Calculated properties

Calculations on trigonal ZrLi₂N₂ (space group P3̄m1) with DFT-LDA yield an electron effective mass m* of 0.69 m_e.
With HSE06+D3(BJ), we obtain for w-InN (under 20 GPa) a calculated bandgap energy of 1.2 eV. Experiment gives InN (P63mc) at ambient pressure a band gap of 0.7 eV (300 K, direct).
With PET-OMAD-S (machine-learned potential), we obtain for cubic HfOS (space group P2₁3) a cell volume per atom of 15 Å³ per atom.
With GLLB-SC, we obtain for hexagonal SiGe (space group P6̄m2) a calculated bandgap energy of 0.6 eV. Experiment gives Si0.5Ge0.5 (alloy, amorphous) an optical gap of 1.45 eV (film, hydrogenated a-Si,Ge:H, about 50 at.% Ge, glow discharge, Tauc plot).
Calculations on tetragonal CuNa₂KO₂ (space group I4mm) (under 4 GPa) with DFT-LDA (remark: doubtful) yield an electron effective mass m* of 0.93 m_e.
With PBE+D3, we obtain for tetragonal InLiO₂ (space group I4₁/amd) ((001)-plane biaxial strain: +2%) a calculated bandgap energy of 1.8 eV. Measurements on unstrained InLiO2 (tetragonal, I41/amd) find a band gap of 4.0 eV (powder, UV-vis diffuse reflectance).
With DFT-LDA, we obtain for zinc-blende ZnS (uniaxial [001] strain of -3%) a calculated bandgap energy of 2.1 eV. Measurements on unstrained ZnS (β, F-43m) find a band gap of 3.6 eV (0 K).
With DFT-LDA, we obtain for rhombohedral SrCP₂ (space group R3̄m) a calculated bandgap energy of 0.9 eV.